Simulation summary

Calculations on LuTiRu2 in Fm-3m with DFT (LDA) yield a cell volume per atom of 15.4 Å³/atom.
With DFT (r2SCAN), we obtain for antifluorite Li$_2$Se an average electron effective mass of 0.38 m_0.
With optB86b-vdW, we obtain for argutite (GeO$_2$) ((100) biaxial strain, ε = +4.5%) a strain energy of 42.99 meV/atom and an average of the two in-plane principal stresses (tension taken as positive) of 15.96 GPa.
With DFT-PBE, we obtain for hexagonal WSi in P$\bar{6}$m2 a DOS near E$_F$ (about ±0.2 eV) of 0.324 states/eV per atom and an average v$_F$ of 4.880 10⁵ m/s.
In experiments on PbTiS3 (tetragonal), the density is 5.74 g/cm³ (calculated from X-ray cell). With DFT (r2SCAN), we obtain for tetragonal PbTiS$_3$ in P4mm a crystal density of 4.765 g/cc, a mean nearest-neighbour distance of 2.405 Å, a lattice parameter along the a axis of 4.665 Å, a c-axis lattice parameter of 5.624 Å and an average S-site bond length (first coordination sphere) of 2.380 Å.
In the lab, ZnAu (Pm-3m) shows a volume of 15.58 Å³/atom (diffraction). Calculations on B2 ZnAu in Pm$\bar{3}$m with RPBE yield a cell volume per atom of 16.7 Å³/atom.
Calculations on NiSi3P4 in I-42m with rSCAN yield a computed direct band gap of 0.623 eV.
With PET-MAD-S 1.6 (machine-learned potential), we obtain for tetragonal VNbC in I$\bar{4}$m2 a shear modulus (VRH average) of 83.23 GPa, a Young's modulus (Voigt–Reuss–Hill average) of 217.2 GPa, a single-crystal elastic constant C11 of 404.5 GPa, a single-crystal elastic constant C12 of 148.1 GPa, a single-crystal elastic constant C13 of 97.98 GPa and a single-crystal elastic constant C33 of 241.8 GPa.
Calculations on calcite CaCO$_3$ with HSE06@PBE yield a computed electronic band gap of 7.22 eV.
Calculations on tetragonal AgRh in P4/mmm with DFT-PBE yield a cell volume per atom of 16.0 Å³/atom.
Calculations on YPtSb in F-43m (at 0.5 GPa) with PET-OMAD-S (machine-learned potential) yield a mean phonon thermal conductivity κ$_{ph}$ at a temperature of 300 K of 6.659 W/(m·K) and an isotopically pure lattice thermal conductivity κ$_{pure}$ at 300 K, averaged over x, y and z of 6.687 W/(m·K).
Calculations on trigonal Pt$_2$Ga$_3$ in P$\bar{3}$m1 ((0001) biaxial strain, ε = +1.5%) with DFT-PBEsol yield a bulk resistivity at room temperature of 17.1 μΩ·cm.
In experiments on unstrained CdTe (F-43m), the thermal conductivity is 0.06 W/(cm K) (298 K, approximate value). Calculations on zinc-blende CdTe in F-43m (-3% uniaxial strain along [111]) with DFT-PBEsol (remark: doubtful) yield a c-axis lattice thermal conductivity at 300 K of 5.796 W/(m·K).
When NaInSe2 (R-3m) is measured, the volume is 23.79 Å³/atom (diffraction). Calculations on NaInSe2 in R-3m with DFT (LDA) yield a cell volume per atom of 23.1 Å³/atom.
With DFT-PBEsol, we obtain for tetragonal In$_2$BPAs$_2$ in I$\bar{4}$m2 (remark: without LO-TO splitting) a maximum zone-center phonon frequency (no LO-TO splitting) of 536 cm-1.
In the lab, unstrained ZnS (β, F-43m) shows a band gap of 3.66 eV. Calculations on zinc-blende ZnS ((001) biaxial strain, ε = +2.4%) with DFT (r2SCAN) yield a computed direct band gap of 2.507 eV.
Calculations on TiNiGe half-Heusler (P = 6 GPa) with DFT-PBEsol (remark: without LO-TO splitting) yield a maximum zone-center phonon frequency (no LO-TO splitting) of 306 cm-1.
Calculations on tetragonal SrRh$_2$P$_2$ in I4/mmm with DFT (r2SCAN) yield a ρλ product along [001] of 17.05 10⁻¹⁶ Ω m².
Calculations on trigonal RuMo in P$\bar{3}$m1 with DFT-PBEsol yield an E$_f$ of 0.12 eV atom⁻¹.
With PBE+D3, we obtain for tetragonal CdAs$_2$ in I4$_1$22 ((001) biaxial strain, ε = -0.8%) a strain energy of 0.529 meV/atom and an average of the two in-plane principal stresses (tension taken as positive) of -0.422 GPa.
With HSE06+D3(BJ), we obtain for trigonal SrMg$_2$N$_2$ in P$\bar{3}$m1 a computed electronic band gap of 2.96 eV.
Measurements on NaAu2 (Fd-3m) find a = 7.81 Å (Cu2Mg type (C15)). With DFT-PBEsol, we obtain for cubic NaAu$_2$ in Fd$\bar{3}$m a crystal density of 11.68 g/cc, a mean nearest-neighbour distance of 2.915 Å, a lattice parameter along the a axis of 7.797 Å and an average distance from the Au site to its 6 nearest neighbors of 2.757 Å.
Calculations on cubic SrF$_2$ in Fm$\bar{3}$m ((001) biaxial strain, ε$_∥$ = -2.4%, ε$_⊥$ = 0) with DFT (LDA) yield a frequency of the lowest Γ-point optical mode (negative values denote imaginary frequencies) of 272.1 cm-1.
With PET-OMAD-S+D3(BJ) (machine-learned potential), we obtain for MgZnSe2 in P63mc a single-crystal elastic constant C44 of 14.38 GPa, a Poisson's ratio ν$_H$ in the Hill approximation of 0.356, a polycrystalline P-wave velocity of 4.297 km/s, a polycrystalline transverse sound velocity of 2.030 km/s and a Debye temperature from elastic constants of 237.6 K.
Calculations on BaMg2Sb2 in P-3m1 with DFT-PBEsol yield an E$_f$ of -0.78 eV atom⁻¹.
Calculations on rock-salt HfC in Fm$\bar{3}$m (applied [001]–[110] shear of +3%) with PET-MAD-S 1.6 (machine-learned potential) yield a frequency of the lowest Γ-point optical mode (negative values denote imaginary frequencies) of 406.6 cm-1.
Experiment gives GaAl2N3 (alloy, P63mc) a band gap of 4.87 eV (film, optical transmittance and reflectance). With DFT-PBE, we obtain for trigonal GaAl$_2$N$_3$ in P3m1 a computed direct band gap of 2.750 eV.
With DFT-PBEsol, we obtain for tetragonal InAl$_2$N$_3$ in I$\bar{4}$m2 ((001) biaxial strain, ε = -3%) an average electron effective mass of 0.22 m_0.
Calculations on ullmannite-type PdSbS with PET-OMAD-S (machine-learned potential) yield a cell volume per atom of 19.5 Å³/atom.
Calculations on calcite-type GaBO$_3$ with PET-MAD-S 1.6 (machine-learned potential) yield a mean phonon thermal conductivity κ$_{ph}$ at a temperature of 300 K of 15.25 W/(m·K), a basal-plane (⊥ c) lattice thermal conductivity at T = 300 K of 14.70 W/(m·K), a c-axis lattice thermal conductivity at 300 K of 16.34 W/(m·K) and an isotopically pure lattice thermal conductivity κ$_{pure}$ at 300 K, averaged over x, y and z of 15.54 W/(m·K).
Calculations on cubic ZnTe in F$\bar{4}$3m ((001) biaxial strain, ε = +0.5%) with DFT-PBEsol (remark: doubtful) yield an out-of-plane strain ε$_⊥$ for the (001) orientation of -0.581 %.
In experiments on V (Im-3m), the volume is 13.88 Å³/atom (diffraction). With SevenNet-l3i5 (machine-learned potential), we obtain for cubic V in Im$\bar{3}$m a cell volume per atom of 13.5 Å³/atom.